Calculated properties

| formula | symmetry | system | method | remark | result | experiment |
|---|---|---|---|---|---|---|
| Rb2VF2Br4 | I4/mmm | - | HSE06 hybrid DFT | - | cell volume per atom 31 A^3/atom | - |
| CsRb4F5 | C2/m | (010) surface, 6.0 Å film | HSE06 hybrid DFT | - | average nearest-neighbour interatomic distance 2.786 angstrom; slab thickness d between the centres of the outermost atoms 4.199 angstrom; minimum interatomic distance 2.761 angstrom | - |
| ZrSe2 | P-6m2 | atomically thin sheet, 3 layers | HSE06+D3 | - | calculated band gap 0.6 eV | ZrSe2 (P-3m1): band gap 1.1 eV (film, doped, 1 layer, 300 K, ARPES) |
| MgVO3 | Cmcm | Bi-for-vanadium substitution, 1 in 8 | HLE16 | - | net spin magnetic moment per cell 5.997 Bohr magnetons; maximum site-projected spin moment 1.376 Bohr magnetons | - |
| InAl2NAs2 | Cm | (010) slab, 7.5 Å film | DFT-LDA | - | electron affinity 4.1 eV | - |
| Nb8Sn | I4/mmm | (100) slab, 9.8 Å film | MACE-MPA-0 (machine-learned potential) | - | specific surface energy 2.3 J/m2 | - |
| CuMn2InSe4 | I-42m | neutral O interstitial, 32-atom cell | optPBE-vdW | - | net spin magnetic moment per cell 0.000 Bohr magnetons; maximum site-projected spin moment 4.007 Bohr magnetons | - |
| Nb4NiGa | P4/mcc | neutral Ga vacancy, 24-atom cell, from the pure elements | HSE06 hybrid DFT | doubtful: it includes the strain energy of another functional's geometry | formation energy E_f 3.5 eV | - |
| HfFeP | Pnma | (100) slab, 9.3 Å film | DFT (PBEsol) | - | density of states within about 0.2 eV of the Fermi energy 0.689 states/eV per atom | - |
| HfZrSe2Te2 | Cm | - | vdW-DF-cx | - | cell volume per atom 27 A^3/atom | - |
| Al3GaB8 | Fmmm | - | PET-OMAD-S (machine-learned potential) | - | alloy formation enthalpy from the P6/mmm parent compounds AlB2 and GaB2 19.26 meV/atom | - |
| Pt5Zn | P4/mmm | (101) slab, 10.7 Å film | r²SCAN+SOC | - | specific surface energy 1.8 J/m2 | - |
| W4MoGe5Si5 | Cm | neutral Ge vacancy (next to 2 Ge, 3 Si and 5 W), 30-atom cell, from the pure elements | r2SCAN meta-GGA | - | formation energy E_f 1.7 eV | - |
| Ti3AuH3 | Pm-3n | Mo-for-Ti substitution, 1 in 12 | HSE06 hybrid DFT | doubtful: it includes the strain energy of another functional's geometry | ΔE_sub 1.2 eV | - |
| ZrAlMoN3 | I4mm | (110) slab, 6.5 Å film | DFT (PBEsol) | - | WF 3.1 eV | - |
| BaSr4InAl5 | P-6m2 | Mg-for-Al substitution (3-fold site), 1 in 20 | r²SCAN+D3(BJ)-ATM+SOC | - | density of states within about 0.4 eV of the Fermi energy 0.539 states/eV per atom | - |
| CaPt2 | P63/mmc | - | HSE06 hybrid DFT | - | density of states within about 0.4 eV of the Fermi energy 0.368 states/eV per atom | - |
| CoTe2 | C2/m | (110) slab, 10.0 Å film | HSE06 hybrid DFT | - | WF 4.9 eV | - |
| Na2Te2AsPO10 | P1 | - | DFT (PBEsol) | - | median optical transition energy 7.395 eV; alloy formation enthalpy from the P-1 parent compounds NaTePO5 and NaTeAsO5 4.108 meV/atom | - |
| PtZn3 | Pmmn | - | DFT (PBEsol) | - | Debye temperature from elastic constants 281.5 K | - |
| CaB2C2 | I4/mcm | (100) slab, 8.0 Å film | r2SCAN meta-GGA | - | electron affinity 3.3 eV | - |
| Ge5Si2C | Cm | neutral Ge-on-Si antisite (site 2 of 2), 32-atom cell | HSE06 hybrid DFT | - | density of states within about 0.4 eV of the Fermi energy 0.029 states/eV per atom | - |
| Sr3Sn2O7 | Cmcm | Mn substituting for Sn, 1 in 8 | HSE06 hybrid DFT | - | a-axis lattice constant 20.42 angstrom; unit-cell edge length b 5.740 angstrom; c-axis lattice parameter 5.678 angstrom; mean dopant-site bond length (CN = 6) 1.930 angstrom; atomic volume change ΔΩ/Ω0 -1.893 % | - |
| Ca2Ag4Al5 | Fmmm | Cd-for-Al substitution (site 3 of 3), 1 in 15 | r2SCAN meta-GGA | - | ΔE_sub 0.1 eV | - |
| HfW2O8 | P-3m1 | sheet, 2 layers | rVV10 | - | cleaving energy 0.6 J/m2 | - |
| Ta2NbMo8 | C2/m | - | DFT (PBEsol) | - | E_form -0.1 eV per atom | - |
| BaIn4Sb2 | C2/m | (010) slab, 12.7 Å film | r2SCAN meta-GGA | - | density of states within about 0.2 eV of the Fermi energy 0.360 states/eV per atom | - |
| TiP4 | Cmmm | - | DFT (PBEsol) | - | E_form -0.4 eV per atom | - |
| HfZr2TiN4 | P3m1 | - | DFT (PBEsol) | - | density of states within about 0.2 eV of the Fermi energy 0.281 states/eV per atom; Hill shear modulus 155.3 GPa; Young's modulus (Voigt–Reuss–Hill average) 391.0 GPa; elastic tensor component C11 515.0 GPa; elastic tensor component C12 147.8 GPa; elastic tensor component C13 134.9 GPa | - |
| ZrRhGa | Amm2 | - | PBEsol+DMFT | - | calculated band gap 0.0 eV | - |
| ZrTi2Ir | Ama2 | - | vdW-DF3-opt2 | - | density of states within about 0.4 eV of the Fermi energy 1.349 states/eV per atom | - |
| KPtF6 | R-3m | - | SevenNet-l3i5 (machine-learned potential) | - | E_form -1.8 eV per atom | - |